We ran DFT-r2SCAN on tetragonal HfCuGa2 (space group P4/mmm, no. 123) (in the TaCuGa2 lattice) and found that its density of states within about 0.2 eV of the Fermi energy is 0.281 states/eV per atom, its Fermi-surface average of v_F is 7.290 10⁵ m/s, its polarization-averaged intraband plasma energy is 5.518 eV, its intraband plasma frequency ω_p (E ∥ ab) is 5.167 eV, its intraband plasma energy for polarisation parallel to the c axis is 6.160 eV and its ρ_0λ averaged over transport directions is 13.79 10⁻¹⁶ Ω m².
We ran DFT-PBEsol on tetragonal AgCdHgGaTe4 (space group I-4, no. 82) and found that its formation energy from the elements is -0.24 eV atom⁻¹.
When SiPt (space group Pm-3m) is calculated with DFT-HSE06, the volume per atom is 14.2 Å3/atom. In experiments on SiPt (Pnma), the volume is 14.79 Å³/atom (diffraction).
We ran DFT-HSE06 on orthorhombic VAu (space group Pmma, no. 51) and found that its incompressibility is 186 GPa.